r2SCAN gives monoclinic K5IO6 (space group C2/m) a reaction energy for O2 evolution of 2.91 eV per molecule and a weight fraction released as O2 in the first step of 15.3 %.
r2SCAN gives KGd2CuS4 (space group Cmcm) a calculated bandgap of 1.21 eV.
PBE gives K3NaSe (space group Pm-3m) a magnetization M of 0.00 Bohr magnetons per atom.
HSE06 predicts that SrZrN2 (space group P4/nmm) has an atomic volume of 16.9 A^3/atom.
PBEsol gives tetragonal YMn2Ge2 (space group I4/mmm) a ρ of 7.09 g/cc and a density of states at the Fermi energy of 0.50 per eV per atom. In the lab, it shows a density of 6.63 g/cm³ (ThCr2Si2 type, powder, 293 K, from lattice constants, neutron diffraction).
r2SCAN predicts that monoclinic VO (space group C2/m) has a maximum local magnetic moment of 2.01 μB, a saturation magnetization of 0.00 T and a magnetic energy difference ΔE = E_other − EFM (lowest-energy other order) of -451 meV per magnetic atom.
r2SCANh gives orthorhombic BPS4 (space group I222) a calculated minimum vertical gap between the valence and conduction bands of 3.43 eV, a ρ of 1.97 g/cc and an energy above the lowest-energy combination of other phases of -28 meV per atom. Experimentally, BPS4 (I222) has a density of 2.12 g/cm³ (α, orthorhombic, calculated from measured lattice parameters, X-ray). Experimentally, BPS4 (alloy, Ibam) has a band gap of 3.3 eV (UV-vis-NIR spectroscopy).
r2SCAN predicts that L12 Pt3Sn (space group Pm-3m) has a ΔEf of -0.39 eV/atom. In experiments on it, the formation enthalpy is -200 kJ/mol (give or take 0.022, at 298 K, by direct calorimetry).
r2SCAN+U gives orthorhombic CsNiCrF6 (space group Imma) a maximum altermagnetic spin splitting of 0.15 eV, an average altermagnetic (AM) splitting of opposite-spin bands of 0.026 eV and a stabilization energy of the best altermagnetic state over the best non-altermagnetic state of 0.0 meV per magnetic atom.
r2SCAN predicts that rhombohedral MnNb4N5 (space group R-3m) has a magnetization M of 0.00 Bohr magnetons per atom.
r2SCAN+rVV10 gives orthorhombic PuSI (space group Pmmn) (remark: the magnetic order is undecided) a maximum local magnetic moment of 4.74 μB, a saturation magnetization of 0.54 T and a magnetic energy difference ΔE = E_other − EFM (lowest-energy other order) of 0.0 meV per magnetic atom.
r2SCAN+rVV10, against HSE06's band edges gives a vacancy on the H sublattice in tetragonal K3BeH5 (space group I4/mcm) a defect donor level below the conduction band edge of 2.11 eV, a defect acceptor level above the valence band edge of 4.74 eV and a trap depth of the deepest defect level, relative to the nearest band edge of 2.11 eV.
r2SCAN gives NaYbW2O8 (space group I-4) a ρ of 7.77 g/cc, an energy above the lowest-energy combination of other phases of -23 meV per atom and a cohesive energy Ec of 6.11 eV/atom.
HSE06 predicts that TlOCl (space group R-3m) has a calculated minimum vertical gap between the valence and conduction bands of 1.84 eV.
r2SCAN gives trigonal GdAgZnP2 (space group P3m1) a magnetization M of 0.00 Bohr magnetons per atom.
r2SCAN+rVV10 gives orthorhombic TaO2Cl (space group Cmcm) a ρ of 5.75 g/cc, an energy above the lowest-energy combination of other phases of 22 meV per atom and a cohesive energy Ec of 6.51 eV/atom.
r2SCAN gives Ba2LaTi2O7 (space group I4/mmm) a ΔEf of -3.39 eV/atom.
r2SCAN+rVV10 gives rhombohedral K3Ni4O8 (space group R-3m) a ρ of 4.51 g/cc, an energy above the lowest-energy combination of other phases of 59 meV per atom, a cohesive energy Ec of 4.31 eV/atom and a density of states at the Fermi energy of 0.26 per eV per atom.
r2SCAN+rVV10 predicts that rhombohedral Te3S9 (space group R3) has a magnetization M of 0.00 Bohr magnetons per atom.
r2SCANh gives Zn3SiSb2Te2 (space group P-4m2) a ΔEf of -0.31 eV/atom.
r2SCAN+U predicts that monoclinic Ni3TeO6 (space group C2) has an atomic volume of 11.3 A^3/atom. Measurements on Ni3TeO6 (R3) find a volume of 10.37 Å³/atom (292 K, diffraction).
r2SCAN+rVV10 predicts that hexagonal Cd3GaSb3 (space group P-6m2) has a ρ of 6.51 g/cc, an energy above the lowest-energy combination of other phases of 246 meV per atom, a cohesive energy Ec of 2.06 eV/atom and a density of states at the Fermi energy of 0.43 per eV per atom.
PBE predicts that tetragonal SiO2 (space group I-4) has a magnetization M of 0.00 Bohr magnetons per atom.
r2SCAN+rVV10 gives monoclinic CuMgNi3O5 (space group C2/m) an atomic volume of 9.2 A^3/atom.
HSE06 gives tetragonal La2Ti2O5Te2 (space group I4/mmm) a ρ of 5.47 g/cc and an energy above the lowest-energy combination of other phases of 108 meV per atom.
DD-r2SCANH with spin-orbit coupling gives matlockite-type SrClF an Eg^dir − Eg (DD-r2SCANH) of 0.00 eV.
r2SCAN0 predicts that rhombohedral Rb2LiAlF6 (space group R-3m) has a calculated minimum vertical gap between the valence and conduction bands of 11.30 eV, a ρ of 4.00 g/cc and an energy above the lowest-energy combination of other phases of -20 meV per atom.
r2SCAN predicts that hexagonal LiBH4 (space group P63mc) has a ΔEf of -0.34 eV/atom. Experimentally, LiBH4 (Pnma) has a formation enthalpy of -44.6 kcal/mol, or -0.322 eV/atom (single crystal, 298 K).
r2SCAN+rVV10 predicts that 3R-TaSe2 has an atomic volume of 22.4 A^3/atom. When TaSe2 (P63/mmc) is measured, the volume is 21.58 Å³/atom (diffraction).
r2SCAN+rVV10 predicts that PtBrCl (space group Pmn21) has an atomic volume of 24.4 A^3/atom.
G0W0 with the Bethe-Salpeter equation (from r2SCAN) gives monoclinic Rb2SbBrCl4 (space group Cm) (remark: estimated for the indirect exciton, with the direct one at 4.23 eV) a calculated optical band gap (G0W0-BSE) of 3.97 eV.
r2SCAN+rVV10 gives CuInTe2 (space group I-42d) a bulk modulus B0 of 52 GPa. Measurements on CuInTe2 (I-42d) find a bulk modulus of 36 GPa.